Computed values

Experiment gives Mg2Si (Fm-3m) a Debye temperature of 578 K (from elastic constants, from measured elastic constants). According to PBE, antifluorite magnesium silicide has a longitudinal acoustic velocity (vL) of 7.63 km s⁻¹, a transverse sound velocity vt of 4.80 km s⁻¹ and a Debye temperature θD of 566 K.
Experimentally, MnF2 (P42/mnm) has a longitudinal speed of sound of 5.71 km/s (rutile, polycrystal), a transverse speed of sound of 2.764 km/s (rutile, 293 K, Hill average of single-crystal constants, pulse ultrasonic) and a Debye temperature of 393 K (from elastic constants). At the OFR2 level, rutile MnF2 (P42/mnm) shows a longitudinal acoustic velocity (vL) of 5.72 km s⁻¹, a transverse sound velocity vt of 2.55 km s⁻¹ and a Debye temperature θD of 353 K.
As measured, Ti2O3 (R-3c) has a longitudinal speed of sound of 8.535 km/s (α-Al2O3 type, 296 K, Hill average of single-crystal constants, ultrasonic pulse), a transverse speed of sound of 4.543 km/s (α-Al2O3 type, 296 K, Hill average of single-crystal constants, ultrasonic pulse) and a Debye temperature of 674 K (corundum, calorimetric). At the BEEF-vdW level, corundum-type titanium(III) oxide shows a longitudinal acoustic velocity (vL) of 8.45 km s⁻¹, a transverse sound velocity vt of 4.40 km s⁻¹ and a Debye temperature θD of 666 K.
In the lab, GaS (P63/mmc) shows a Debye temperature of 215 K (hexagonal). At the revPBE+D3 level, beta-GaS (P63/mmc) shows a longitudinal acoustic velocity (vL) of 4.34 km s⁻¹, a transverse sound velocity vt of 2.53 km s⁻¹ and a Debye temperature θD of 291 K.
When AlSb (F-43m) is measured, the longitudinal speed of sound is 4.85 km/s (298 K), the transverse speed of sound is 2.84 km/s and the Debye temperature is 292 K (referred to 0 K). At the optB86b-vdW level, zinc-blende aluminum antimonide shows a longitudinal acoustic velocity (vL) of 4.69 km s⁻¹, a transverse sound velocity vt of 2.65 km s⁻¹ and a Debye temperature θD of 282 K.
Measurements on Pd (Fm-3m) find a longitudinal speed of sound of 4540 m/s (fcc, 293 K), a transverse speed of sound of 1932 m/s (polycrystal, 293 K) and a Debye temperature of 267 K. According to LDA, fcc palladium has a longitudinal acoustic velocity (vL) of 4.93 km s⁻¹, a transverse sound velocity vt of 2.12 km s⁻¹ and a Debye temperature θD of 292 K.
Experimentally, NbFeSb (F-43m) has a Debye temperature of 375 K (polycrystal, calorimetric, C/T vs T² fit below 11 K). According to optB86b-vdW, half-Heusler niobium iron antimonide has a longitudinal acoustic velocity (vL) of 5.74 km s⁻¹, a transverse sound velocity vt of 3.09 km s⁻¹ and a Debye temperature θD of 395 K.
In the lab, Zr5Si3 (P63/mcm) shows a Debye temperature of 434 K (calorimetric, low-temperature specific heat). At the MS2 level, Mn5Si3-type Zr5Si3 (P63/mcm) shows a longitudinal acoustic velocity (vL) of 6.62 km s⁻¹, a transverse sound velocity vt of 3.94 km s⁻¹ and a Debye temperature θD of 485 K.
Measurements on Nb2CAs (P63/mmc) find a Debye temperature of 520 K (211 MAX phase, calorimetric). According to PBE+D3, Nb2CAs MAX phase has a longitudinal acoustic velocity (vL) of 6.98 km s⁻¹, a transverse sound velocity vt of 4.00 km s⁻¹ and a Debye temperature θD of 544 K.
As measured, Mo (Im-3m) has a longitudinal speed of sound of 6.552 km/s (cubic, 0 K), a transverse speed of sound of 3.47 km/s (ultrasonic) and a Debye temperature of 380 K (bcc, mean value). According to revPBE+D3, bcc molybdenum has a longitudinal acoustic velocity (vL) of 6.66 km s⁻¹, a transverse sound velocity vt of 3.60 km s⁻¹ and a Debye temperature θD of 483 K.
When V2AlC (P63/mmc) is measured, the longitudinal speed of sound is 7.989 km/s (polycrystal, ultrasonic speeds of sound), the transverse speed of sound is 4.913 km/s (polycrystal, ultrasonic speeds of sound) and the Debye temperature is 696 K (polycrystal, from elastic constants, ultrasonic speeds of sound). According to PBE+D3, V2AlC MAX phase (P63/mmc) has a longitudinal acoustic velocity (vL) of 8.67 km s⁻¹, a transverse sound velocity vt of 5.33 km s⁻¹ and a Debye temperature θD of 773 K.
Experimentally, Pb (Fm-3m) has a longitudinal speed of sound of 2.16 km/s (298 K, annealed), a transverse speed of sound of 700 m/s (293 K) and a Debye temperature of 105 K (low-temperature value). At the PBE+D3 level, Pb (Fm-3m) shows a longitudinal acoustic velocity (vL) of 2.35 km s⁻¹, a transverse sound velocity vt of 1.07 km s⁻¹ and a Debye temperature θD of 113 K.
When Nb3Ge (Pm-3n) is measured, the longitudinal speed of sound is 5.78 km/s (300 K), the transverse speed of sound is 2.9 km/s (300 K) and the Debye temperature is 302 K (calorimetric, crystalline, low-temperature limit). According to revPBE+D3, A15 niobium-germanium has a longitudinal acoustic velocity (vL) of 5.78 km s⁻¹, a transverse sound velocity vt of 2.96 km s⁻¹ and a Debye temperature θD of 390 K.
Measurements on BeO (P63mc) find a longitudinal speed of sound of 12.391 km/s (wurtzite, 298 K, Hill average from single-crystal constants, ultrasonic pulse), a transverse speed of sound of 7.11 km/s (isotropic average) and a Debye temperature of 1200 K (calorimetric, from low-temperature specific heat). At the vdW-DF-cx level, wurtzite beryllium oxide (P63mc) shows a longitudinal acoustic velocity (vL) of 11.8 km s⁻¹, a transverse sound velocity vt of 7.17 km s⁻¹ and a Debye temperature θD of 1233 K.
In experiments on PtAs2 (Pa-3), the Debye temperature is 325 K (approximate). According to r²SCAN+rVV10, PtAs2 (Pa-3) has a longitudinal acoustic velocity (vL) of 5.25 km s⁻¹, a transverse sound velocity vt of 3.08 km s⁻¹ and a Debye temperature θD of 387 K.
According to vdW-DF2, orthorhombic samarium chromite has a longitudinal acoustic velocity (vL) of 6.42 km s⁻¹, a transverse sound velocity vt of 3.53 km s⁻¹ and a Debye temperature θD of 509 K.
Measurements on Co (P63/mmc) find a longitudinal speed of sound of 5798 m/s (hcp, polycrystal), a transverse speed of sound of 3.04 km/s and a Debye temperature of 445 K (low-temperature value). At the BLYP level, α-cobalt (P63/mmc) shows a longitudinal acoustic velocity (vL) of 5.92 km s⁻¹, a transverse sound velocity vt of 3.16 km s⁻¹ and a Debye temperature θD of 466 K.
When HgSe (F-43m) is measured, the Debye temperature is 151 K. At the SCAN level, zinc-blende mercury selenide (F-43m) shows a longitudinal acoustic velocity (vL) of 2.97 km s⁻¹, a transverse sound velocity vt of 1.33 km s⁻¹ and a Debye temperature θD of 143 K.
Measurements on SrF2 (Fm-3m) find a longitudinal speed of sound of 5.435 km/s (fluorite), a transverse speed of sound of 2.852 km/s (260 K, Hill average of single-crystal elastic constants) and a Debye temperature of 378 K (cubic, single crystal). At the revPBE+D3 level, cubic SrF2 (Fm-3m) shows a longitudinal acoustic velocity (vL) of 4.99 km s⁻¹, a transverse sound velocity vt of 2.72 km s⁻¹ and a Debye temperature θD of 352 K.
In the lab, CuI (F-43m) shows a longitudinal speed of sound of 2.797 km/s (zincblende, single crystal, 300 K, Hill average of single-crystal constants, ultrasonic pulse) and a Debye temperature of 181 K (zincblende). At the MS2 level, γ-copper(I) iodide shows a longitudinal acoustic velocity (vL) of 3.33 km s⁻¹, a transverse sound velocity vt of 1.65 km s⁻¹ and a Debye temperature θD of 183 K.
As measured, FeSi2 (Cmce) has a Debye temperature of 613 K (calorimetric). At the r²SCAN+D3 level, FeSi2 (Cmce) shows a longitudinal acoustic velocity (vL) of 8.90 km s⁻¹, a transverse sound velocity vt of 5.45 km s⁻¹ and a Debye temperature θD of 781 K.
As measured, TiNiSn (F-43m) has a Debye temperature of 417 K (calorimetric, low-temperature specific heat). According to BLYP, half-Heusler titanium nickel tin has a longitudinal acoustic velocity (vL) of 5.26 km s⁻¹, a transverse sound velocity vt of 2.94 km s⁻¹ and a Debye temperature θD of 370 K.
Experimentally, PbS (Fm-3m) has a longitudinal speed of sound of 3450 m/s (300 K, ultrasonic pulse-echo), a transverse speed of sound of 1900 m/s (300 K, ultrasonic pulse-echo) and a Debye temperature of 228 K. At the r2SCAN level, galena (lead sulfide) (Fm-3m) shows a longitudinal acoustic velocity (vL) of 3.67 km s⁻¹, a transverse sound velocity vt of 2.08 km s⁻¹ and a Debye temperature θD of 223 K.
According to LDA, the Ce-Ni-Al compound CeNi2Al3 (P6/mmm) has a longitudinal acoustic velocity (vL) of 6.20 km s⁻¹, a transverse sound velocity vt of 3.58 km s⁻¹ and a Debye temperature θD of 476 K.
Measurements on BaSn5 (P6/mmm) find a Debye temperature of 182 K (roughly, from the low-temperature heat capacity, on a single crystal). According to AM05, the Ba-Sn compound BaSn5 (P6/mmm) has a longitudinal acoustic velocity (vL) of 3.06 km s⁻¹, a transverse sound velocity vt of 1.63 km s⁻¹ and a Debye temperature θD of 174 K.
In experiments on Ni2ZrSn (Fm-3m), the Debye temperature is 318 K (Heusler). According to PBE+D3, Ni2ZrSn (Fm-3m) has a longitudinal acoustic velocity (vL) of 5.08 km s⁻¹, a transverse sound velocity vt of 2.44 km s⁻¹ and a Debye temperature θD of 325 K.
As measured, CuInS2 (I-42d) has a Debye temperature of 273 K (chalcopyrite, low-temperature limit, T to 0 K). According to optB88-vdW, chalcopyrite copper indium sulfide has a longitudinal acoustic velocity (vL) of 4.61 km s⁻¹, a transverse sound velocity vt of 2.28 km s⁻¹ and a Debye temperature θD of 269 K.
At the r2SCAN level, FeSi-type GaPd shows a longitudinal acoustic velocity (vL) of 4.75 km s⁻¹, a transverse sound velocity vt of 2.39 km s⁻¹ and a Debye temperature θD of 325 K.
Experimentally, CdS (P63mc) has a longitudinal speed of sound of 4.25 km/s (single crystal, low temperature, resonant Brillouin scattering) and a Debye temperature of 215 K (from elastic constants, low-temperature limit, T = 0). Experimentally, CdS (wurtzite, P63mc) has a transverse speed of sound of 1.84 km/s. According to OFR2, cubic cadmium sulfide (F-43m) has a longitudinal acoustic velocity (vL) of 4.18 km s⁻¹, a transverse sound velocity vt of 1.83 km s⁻¹ and a Debye temperature θD of 208 K.
Experimentally, LiAlO2 (phase not stated) has a Debye temperature of 676 K (calorimetric, low-temperature heat capacity). According to r2SCAN, lithium aluminate (P41212) has a longitudinal acoustic velocity (vL) of 8.12 km s⁻¹, a transverse sound velocity vt of 4.56 km s⁻¹ and a Debye temperature θD of 688 K.
Experimentally, PbTaSe2 (P-6m2) has a Debye temperature of 145 K (single crystal, calorimetric, low-temperature heat capacity). At the LDA level, the lead tantalum selenide PbTaSe2 (P-6m2) shows a longitudinal acoustic velocity (vL) of 3.28 km s⁻¹, a transverse sound velocity vt of 1.57 km s⁻¹ and a Debye temperature θD of 162 K.
Measurements on La3Te4 (I-43d) find a Debye temperature of 205 K (calorimetric, low-temperature heat capacity). According to r²SCAN+rVV10, Th3P4-type La3Te4 has a longitudinal acoustic velocity (vL) of 3.65 km s⁻¹, a transverse sound velocity vt of 1.92 km s⁻¹ and a Debye temperature θD of 201 K.